Calculated properties

Measurements on Na2ZnSi3O8 (P21) find a volume of 12.78 Å³/atom (diffraction). When Na$_2$ZnSi$_3$O$_8$ (P2$_1$, no. 4) is calculated with HSE06 hybrid DFT, the volume per atom is 13 Å3/atom.
When Sr$_4$BiO$_7$ (P2$_1$, no. 4) is calculated with r2SCAN meta-GGA, the volume per atom is 16 Å3/atom.
When ZnIn2SnO6 (Ibca) is calculated with HSE06 hybrid DFT, the volume per atom is 12 Å3/atom.
When Pd$_5$Al$_6$ (P$\bar{3}$m1, no. 164) is calculated with r2SCAN meta-GGA, the volume per atom is 15 Å3/atom.
We ran r2SCAN meta-GGA on Ca$_2$AuZn$_2$P$_3$ (P6$_3$/mmc, no. 194) and found that its volume per atom is 20 Å3/atom.
We ran r2SCAN+rVV10 on ordered Cd$_{0.5}$Zn$_{0.5}$Te (P$\bar{4}$m2, no. 115) and found that its volume per atom is 31 Å3/atom.
We ran r2SCAN meta-GGA on ordered ZnTe$_{0.25}$Se$_{0.75}$ (P$\bar{4}$3m, no. 215) and found that its volume per atom is 24 Å3/atom.
In experiments on AlO(OH) (Pmn21), the volume is 7.05 Å³/atom (diffraction). When delta-aluminium oxyhydroxide (Pmn2$_1$, no. 31) is calculated with r2SCAN meta-GGA, the volume per atom is 7 Å3/atom.
When Ba2PbCeO6 (P21/c) is calculated with r2SCAN+rVV10, the volume per atom is 16 Å3/atom.
We ran r2SCAN meta-GGA on ordered Ga$_{0.75}$Al$_{0.25}$P (I$\bar{4}$2m, no. 121) and found that its volume per atom is 20 Å3/atom.
When RhNbO4 (C2/m) is calculated with r2SCAN meta-GGA, the volume per atom is 13 Å3/atom.
Measurements on Li4PbO4 (Cmcm) find a volume of 10.99 Å³/atom (diffraction). We ran r2SCAN meta-GGA on Li$_4$PbO$_4$ (lithium orthoplumbate) (Cmcm, no. 63) and found that its volume per atom is 11 Å3/atom.
When V3Au2 (I4/mmm) is calculated with r2SCAN meta-GGA, the volume per atom is 15 Å3/atom.
When La$_3$YO$_6$ (R$\bar{3}$, no. 148) is calculated with r2SCAN meta-GGA, the volume per atom is 18 Å3/atom.
We ran r2SCAN meta-GGA on Pr$_2$N (P$\bar{3}$m1, no. 164) and found that its volume per atom is 25 Å3/atom.
We ran r2SCAN+rVV10 on BiPt$_2$Te$_3$ (P$\bar{3}$m1, no. 164) and found that its volume per atom is 25 Å3/atom.